Simulation summary

When Ru2Ir3 (space group C2/c) is calculated with DFT-r2SCAN, the E$_{form}$ is -0.03 eV per atom.
We ran r2SCAN+rVV10 on orthorhombic Na$_2$AuSb (space group Cmcm, No. 63) and found that its cell volume per atom is 25.1 Å³/atom. Experimentally, it has a volume of 25.62 Å³/atom (diffraction).
We ran DD-RSH-CAM with spin-orbit coupling on orthorhombic AgPS (space group Pnma, No. 62) and found that its calculated E$_g$ is 0.99 eV.
When Y4CuTe3 (space group R-3m) is calculated with r2SCAN+rVV10, the G-modulus is 32 GPa and the elastic modulus is 82 GPa.
When monoclinic Sc$_5$S$_6$ (space group C2/m, No. 12) is calculated with r2SCAN+rVV10, the net magnetization is 0.00 μ_B/atom.
When monoclinic GaMoO$_4$ (space group C2/m, No. 12) is calculated with r2SCAN+U+rVV10, the incompressibility is 249 GPa.
We ran r2SCAN+U+rVV10 on the (110) facet of tetragonal CrGeSbO$_6$ (space group P4$_2$nm, No. 102) and found that its electron affinity (semilocal DFT) is 5.25 eV and its ionization energy (IE) calculated with a semilocal XC functional is 7.73 eV.
We ran DFT-r2SCAN on a dilute Lu dopant in rhombohedral Hf$_3$N (space group R$\bar{3}$c, No. 167) and found that its Lu solution enthalpy is 0.49 eV, its dissolution energy of lutetium at saturation is 0.71 eV and its ΔV per Lu atom is 3.6 Å³.
We ran DFT-r2SCAN on rhombohedral ScAsO$_3$ (space group R3m, No. 160) and found that its incompressibility is 93 GPa.
We ran DFT-r2SCAN on hexagonal TaGa$_2$ (space group P6$_2$22, No. 180) and found that its density is 10.77 g cm⁻³, its energy relative to competing phases is 210 meV per atom, its cohesive energy is 4.59 eV per atom and its total DOS at the Fermi energy is 0.49 per eV per atom.
When Ba4IrO6 (space group R-3c) is calculated with DFT-r2SCAN, the E$_{form}$ is -2.38 eV per atom.
We ran DD-RSH-CAM on orthorhombic Ba$_2$WO$_5$ (space group Pnma, No. 62) and found that its calculated E$_g$ (DD-RSH-CAM) is 5.47 eV. In the lab, it shows a band gap of 3.9 eV (powder, UV-vis diffuse reflectance).